At the r²SCAN and r²SCAN+rVV10 level, the yttrium silver tin selenide YAgSn2Se4 (P2/m) (remark: has imaginary modes) shows an ion-clamped dielectric constant of 13.1, an optical refractive index of 3.62, a birefringence Δn of 0.156, a normal-incidence reflectance below the band gap of 0.322, an electronic polarizability volume of 38.9 Å³ per formula unit and a maximum polar LO phonon wavenumber of 201 cm^-1.

At the DFT-HSE06 level, ludwigite-type Ni2CoO2(BO3) shows an ion-clamped dielectric constant of 4.75, an optical refractive index of 2.18, a birefringence Δn of 0.141, a normal-incidence reflectance below the band gap of 0.138 and an electronic polarizability volume of 10.7 Å³ per formula unit.

According to DFT-r2SCAN, erbium(III) hydroxide (P63/m) has an ion-clamped dielectric constant of 3.14, an optical refractive index of 1.77, a birefringence Δn of 0.054, a normal-incidence reflectance below the band gap of 0.078, an electronic polarizability volume of 5.78 Å³ per formula unit and a maximum polar LO phonon wavenumber of 3804 cm^-1.

According to DFT-r2SCAN, Cu2ZnSiTe3S (Cm) has an ion-clamped dielectric constant of 9.95, an ionic part of the relative permittivity of 2.16, an optical refractive index of 3.15, a birefringence Δn of 0.187, a normal-incidence reflectance below the band gap of 0.269 and an electronic polarizability volume of 34.6 Å³ per formula unit.

At the r²SCAN and r²SCAN+rVV10 level, Mg4Te3S (Pmm2) shows an ion-clamped dielectric constant of 4.78, an ionic part of the relative permittivity of 2.44, an optical refractive index of 2.19, a birefringence Δn of 0.003, a normal-incidence reflectance below the band gap of 0.139 and an electronic polarizability volume of 32.2 Å³ per formula unit.

At the DFT-HSE06 level, LaCrTiO6 (P-31c) shows an ion-clamped dielectric constant of 5.64, an optical refractive index of 2.38, a birefringence Δn of 0.367, a normal-incidence reflectance below the band gap of 0.166 and an electronic polarizability volume of 16.5 Å³ per formula unit.

At the DFT-HSE06 level, the barium palladium chromium oxide BaPdCr2O8 (P-3) shows an ion-clamped dielectric constant of 4.51, an optical refractive index of 2.12, a birefringence Δn of 0.183, a normal-incidence reflectance below the band gap of 0.130 and an electronic polarizability volume of 23.0 Å³ per formula unit.

According to DFT-r2SCAN, BaYZn3GaO7 (P63mc) (remark: has imaginary modes) has an ion-clamped dielectric constant of 3.77, an optical refractive index of 1.94, a birefringence Δn of 0.000, a normal-incidence reflectance below the band gap of 0.103, an electronic polarizability volume of 20.5 Å³ per formula unit and a maximum polar LO phonon wavenumber of 680 cm^-1.

According to DFT-HSE06, dicesium cadmium tetrabromide (P21/c) has an ion-clamped dielectric constant of 2.84, an optical refractive index of 1.69, a birefringence Δn of 0.031, a normal-incidence reflectance below the band gap of 0.065 and an electronic polarizability volume of 24.9 Å³ per formula unit.

According to DFT-r2SCAN, M'-holmium tantalate has an ion-clamped dielectric constant of 4.33, an ionic part of the relative permittivity of 11.5, an optical refractive index of 2.08, a birefringence Δn of 0.087, a normal-incidence reflectance below the band gap of 0.123 and an electronic polarizability volume of 9.10 Å³ per formula unit.

At the DFT-HSE06 level, Ag2Ga2SeS3 (C2) shows an ion-clamped dielectric constant of 6.05, an optical refractive index of 2.46, a birefringence Δn of 0.071, a normal-incidence reflectance below the band gap of 0.178 and an electronic polarizability volume of 26.7 Å³ per formula unit.

At the DFT-r2SCAN level, Sr2Ta2O7 (Cmcm) (remark: has imaginary modes) shows an ion-clamped dielectric constant of 4.12, an optical refractive index of 2.03, a birefringence Δn of 0.082, a normal-incidence reflectance below the band gap of 0.116, an electronic polarizability volume of 18.8 Å³ per formula unit and a maximum polar LO phonon wavenumber of 880 cm^-1.

According to PBEsol+U, the calcium hafnium ruthenium oxide Ca2HfRuO6 (P21/c) has an ion-clamped dielectric constant of 6.17, an ionic part of the relative permittivity of 15.9, an optical refractive index of 2.48, a birefringence Δn of 0.065, a normal-incidence reflectance below the band gap of 0.181 and an electronic polarizability volume of 18.0 Å³ per formula unit.

According to DFT-HSE06, FePtInO6 (P42nm) has an ion-clamped dielectric constant of 13.0, an optical refractive index of 3.61, a birefringence Δn of 0.237, a normal-incidence reflectance below the band gap of 0.320 and an electronic polarizability volume of 19.7 Å³ per formula unit.

At the r²SCAN+U and HSE06 level, the calcium chromium fluoride CaCrF5 (P21/c) shows an ion-clamped dielectric constant of 2.18, an ionic part of the relative permittivity of 3.59, an optical refractive index of 1.48, a birefringence Δn of 0.014, a normal-incidence reflectance below the band gap of 0.037 and an electronic polarizability volume of 6.53 Å³ per formula unit.

At the DFT-HSE06 level, TlAlCl4 (Pnma) shows an ion-clamped dielectric constant of 2.93, an optical refractive index of 1.71, a birefringence Δn of 0.051, a normal-incidence reflectance below the band gap of 0.069 and an electronic polarizability volume of 15.8 Å³ per formula unit.

According to DFT-HSE06, the magnesium rhodium tin oxide MgRh2SnO6 (R3) has an ion-clamped dielectric constant of 5.86, an optical refractive index of 2.42, a birefringence Δn of 0.038, a normal-incidence reflectance below the band gap of 0.172 and an electronic polarizability volume of 16.1 Å³ per formula unit.

According to DFT-r2SCAN, Pb2OClF (Cmme) has an ion-clamped dielectric constant of 4.41, an ionic part of the relative permittivity of 19.6, an optical refractive index of 2.10, a birefringence Δn of 0.084, a normal-incidence reflectance below the band gap of 0.126 and an electronic polarizability volume of 13.4 Å³ per formula unit.

At the r²SCAN and HSE06 level, Na3OsO4(OH)2 (P21/m) shows an ion-clamped dielectric constant of 2.98, an ionic part of the relative permittivity of 4.94, an optical refractive index of 1.73, a birefringence Δn of 0.097, a normal-incidence reflectance below the band gap of 0.071 and an electronic polarizability volume of 13.0 Å³ per formula unit.

At the r²SCAN and PBEsol+U level, silver chromium diselenide (R3m) shows an ion-clamped dielectric constant of 14.9, an ionic part of the relative permittivity of 4.05, an optical refractive index of 3.86, a birefringence Δn of 0.173, a normal-incidence reflectance below the band gap of 0.346 and an electronic polarizability volume of 16.6 Å³ per formula unit.

At the DFT-HSE06 level, tetragonal PbTiO3 (P4mm) shows an ion-clamped dielectric constant of 5.51, an optical refractive index of 2.35, a birefringence Δn of 0.031, a normal-incidence reflectance below the band gap of 0.162 and an electronic polarizability volume of 9.49 Å³ per formula unit. Measurements on it find an electronic permittivity of 6.25 and a refractive index of 2.668 (ceramic, at 633 nm, 300 K, ellipsometry).

At the DFT-r2SCAN level, the hafnium titanium platinum antimonide HfTi2Pt4Sb4 (I-42m) shows an ion-clamped dielectric constant of 17.2, an ionic part of the relative permittivity of 3.47, an optical refractive index of 4.15, a birefringence Δn of 0.094, a normal-incidence reflectance below the band gap of 0.374 and an electronic polarizability volume of 48.6 Å³ per formula unit.

According to DFT-HSE06, ZnNiP2O7 (P21/c) has an ion-clamped dielectric constant of 2.96, an optical refractive index of 1.72, a birefringence Δn of 0.025, a normal-incidence reflectance below the band gap of 0.070 and an electronic polarizability volume of 11.2 Å³ per formula unit.

At the DFT-HSE06 level, the rubidium sodium sulfide RbNaS (P4/nmm) shows an ion-clamped dielectric constant of 3.28, an optical refractive index of 1.81, a birefringence Δn of 0.005, a normal-incidence reflectance below the band gap of 0.083 and an electronic polarizability volume of 8.41 Å³ per formula unit.

According to DFT-r2SCAN, rhombohedral silver bismuth selenide has an ion-clamped dielectric constant of 18.7, an ionic part of the relative permittivity of 64.9, an optical refractive index of 4.32, a birefringence Δn of 0.494, a normal-incidence reflectance below the band gap of 0.389 and an electronic polarizability volume of 20.3 Å³ per formula unit.

At the DFT-r2SCAN level, Ag2MgSiS4 (I-4) shows an ion-clamped dielectric constant of 5.25, an ionic part of the relative permittivity of 2.42, an optical refractive index of 2.29, a birefringence Δn of 0.077, a normal-incidence reflectance below the band gap of 0.154 and an electronic polarizability volume of 24.2 Å³ per formula unit.

At the DFT-HSE06 level, the silver copper fluoride AgCuF6 (P312) shows an ion-clamped dielectric constant of 5.32, an optical refractive index of 2.31, a birefringence Δn of 0.265, a normal-incidence reflectance below the band gap of 0.156 and an electronic polarizability volume of 13.4 Å³ per formula unit.

At the r²SCAN+U and PBEsol+U level, the barium yttrium cobalt oxide Ba6Y2Co4O15 (P2/c) shows an ion-clamped dielectric constant of 5.16, an ionic part of the relative permittivity of 16.6, an optical refractive index of 2.27, a birefringence Δn of 0.076, a normal-incidence reflectance below the band gap of 0.151 and an electronic polarizability volume of 60.6 Å³ per formula unit.

According to DFT-HSE06, La2HfN2S2 (I4/mmm) has an ion-clamped dielectric constant of 7.33, an optical refractive index of 2.71, a birefringence Δn of 0.043, a normal-incidence reflectance below the band gap of 0.212 and an electronic polarizability volume of 21.5 Å³ per formula unit.

According to r²SCAN and r²SCAN+rVV10, HgCd2S3 (Cmc21) has an ion-clamped dielectric constant of 6.33, an ionic part of the relative permittivity of 5.09, an optical refractive index of 2.51, a birefringence Δn of 0.023, a normal-incidence reflectance below the band gap of 0.186 and an electronic polarizability volume of 23.1 Å³ per formula unit.

At the DFT-r2SCAN level, K3CaHP2O8 (C2/m) (remark: has imaginary modes) shows an ion-clamped dielectric constant of 2.47, an optical refractive index of 1.57, a birefringence Δn of 0.037, a normal-incidence reflectance below the band gap of 0.049, an electronic polarizability volume of 16.4 Å³ per formula unit and a maximum polar LO phonon wavenumber of 1536 cm^-1. Experiment gives K3CaHP2O8 (phase not stated) a refractive index of 1.575 (at 589 nm, greatest principal value).

According to DFT-HSE06, C-type gadolinium(III) oxide has an ion-clamped dielectric constant of 3.73, an optical refractive index of 1.93, a birefringence Δn of 0.000, a normal-incidence reflectance below the band gap of 0.101 and an electronic polarizability volume of 8.95 Å³ per formula unit. In experiments on it, the electronic permittivity is 4.41 (square of refractive index) and the refractive index is 1.96.